Computed values

Fe4CrO8 [R3m] / r2SCAN+U / net moment: 0.62 μB per atom
hexagonal FeInO3 / HSE / volume: 11.7 Å³ per atom [expt.: volume = 11.67 Å³/atom (296 K, diffraction)]